Within the study of doping limits (r²SCAN+rVV10, against HSE06's band edges), Bi₂S₂Se (R3̄m, No. 166) is found to have a n-type doping limit below the conduction-band bottom of -0.18 eV and a p-type doping limit above the valence-band top of 0.37 eV.
IrO₄Ta (I4₁md, No. 109) was studied in DFT-r2SCAN, where its density equals 10.66 g/cm³ and its cohesive energy equals 6.47 eV/atom.
the (001) B₂Fe₃Pd surface (P1̄, No. 2) was studied in DFT-r2SCAN, where its adsorption energy of O by r2SCAN equals -0.37 eV.
Within DFT-HSE06, GaN₄PZn₂ (Pm, No. 6) is found to have a theoretical least direct gap of 3.93 eV and a theoretical band gap with spin-orbit coupling of 3.84 eV.
Within DFT-r2SCAN, AuNb₆Te (Cmcm, No. 63) is found to have a density of 9.25 g/cm³, a cohesive energy of 5.65 eV/atom and a states at Fermi level of 0.834 per eV per atom.
Within HSEsol, Ag₄Cu₄Ga₄GdIn₃Se₁₆ (P4̄, No. 81) is found to have a theoretical band gap of 1.21 eV.
Within DFT-r2SCAN, L12 ScAl3 (Pm-3m) is found to have a formation energy of -0.48 eV per atom. Experimentally, it has a formation enthalpy of -174 kJ/mol (L12 ordered cubic, 300 K).
Within DFT-r2SCAN, Al₂Li₂O₁₆TeW₃ (P1, No. 1) is found to have a theoretical band gap of 3.22 eV.
AsCa₄Li₄Sb₃ (Pm, No. 6) was studied in DFT-HSE06, where its theoretical band gap equals 1.36 eV.
Within PBEsol, at the ground state's structure, Y2Si3O3N4 (P-421m) is found to have an estimated depth of Ce³⁺'s 5d level below the conduction band of 0.42 eV.
The (101) surface of LiCuAl2Se4 (I-4) (against: water) was studied in HSE06, as a correction to r²SCAN+rVV10 (remark: from the mean of two faces 0.5 eV apart; about 0.4 eV less on a face of like energy), where its ionisation energy by HSE06 equals 6.21 eV and its electron affinity by HSE06 equals 3.16 eV.
Within DFT-r2SCAN, B₈In₇O₂₄Re (P1̄, No. 2) is found to have a formation energy of -2.20 eV per atom.
Within DFT-r2SCAN, Cu₅Nb₄O₁₂ (C2/m, No. 12) is found to have a formation energy of -2.00 eV per atom.
MoNaSSe (P1̄, No. 2) was studied in r²SCAN+rVV10, where its shear modulus equals 49 GPa and its Young's modulus equals 122 GPa.
Within r²SCAN+rVV10, CaHf₂O₆Sr (Pmc2₁, No. 26) is found to have a net magnetic moment of 0.00 μB per atom.
Bi₂O₁₁Si₄ (P1, No. 1) was studied in DFT-r2SCAN, where its shear modulus equals 12 GPa and its Young's modulus equals 25 GPa.
Ga₂Ge₂O₇ (P2/m, No. 10) was studied in DFT-r2SCAN, where its density equals 5.92 g/cm³.
Within r²SCAN+rVV10, AgS₆Ta₃ (P6₃/mcm, No. 193) is found to have a net magnetic moment of 0.00 μB per atom.
Within DFT-HSE06, AlGa₅O₉ (P3̄, No. 147) is found to have a theoretical band gap of 5.10 eV.
orthorhombic PtSi (Pnma) was studied in revTPSS, where its formation energy equals -0.69 eV per atom. In the lab, PtSi (Pnma) shows a formation enthalpy of -120 kJ/mol (298.15 K).
Within DFT-HSE06, Bi₄Rb₅Se₈Te₂Y (R3̄m, No. 166) is found to have a theoretical least direct gap of 0.67 eV.
Ni8CuZn2Si12P (F-43m) was studied in DFT-PBEsol, where its shear modulus equals 47 GPa and its Young's modulus equals 129 GPa.
Within DFT-r2SCAN, NiO₃Ti (C2/m, No. 12) (remark: the magnetic order is undecided) is found to have a largest atomic moment of 1.64 μB, a magnetisation of 0.42 T and a lead of parallel spins over the best other order of 0.0 meV per magnetic atom. In experiments on NiO3Ti (R-3), the ordered moment is 2.25 μB (powder, for Ni, neutron diffraction) and the saturation moment per atom is 0.446 μB (in a saturating field, 1.5 K, pulsed-field magnetisation).
the (211) Ce₂La₂O₇ surface (Fd3̄m, No. 227) was studied in r²SCAN+rVV10, where its surface energy equals 1.34 J/m².